CaCd2As2 in P-3m1, on the lattice of CaCd2Sb2
functional: PW91+SOC
computed band gap E<sub>g</sub>: 0.00 eV

rhombohedral perovskite potassium metaniobate, ε_[0001] = +0.5%, uniaxial
functional: DFT (PBE)
computed band gap E<sub>g</sub>: 2.50 eV

copper indium ditelluride in I-42d, 1.5 GPa
functional: PBEsol0
computed band gap E<sub>g</sub>: 1.23 eV
expt.: CuInTe2 (I-42d) at ambient pressure: band gap = 0.95 eV

zincblende gallium monoarsenide in F-43m, ε_[001] = +3%, uniaxial
functional: GW (G₀W₀@PBEsol)
computed band gap E<sub>g</sub>: 1.00 eV
expt.: unstrained GaAs (F-43m): band gap = 1.42 eV (296 K, photoluminescence peak)

fcc copper, 1.5 GPa
functional: r2SCAN meta-GGA
computed band gap E<sub>g</sub>: 0.00 eV
expt.: Cu (Fm-3m) at ambient pressure: band gap = 0 eV (a metal, no gap)

RbYS<sub>2</sub> in R-3m, lattice parameters set to KYS<sub>2</sub> values
functional: HSE06@PBE
computed band gap E<sub>g</sub>: 3.27 eV
expt.: RbYS2 (R-3m): band gap = 4.04 eV (doped, band edge in photoluminescence excitation)

orthorhombic copper diselenide
functional: DFT (PBE)
computed band gap E<sub>g</sub>: 0.00 eV
expt.: CuSe2 (Pa-3): band gap = 0 eV (a metal, no gap)

TiPt<sub>2</sub> in Cmmm
functional: DFT (PBEsol)
computed band gap E<sub>g</sub>: 0.00 eV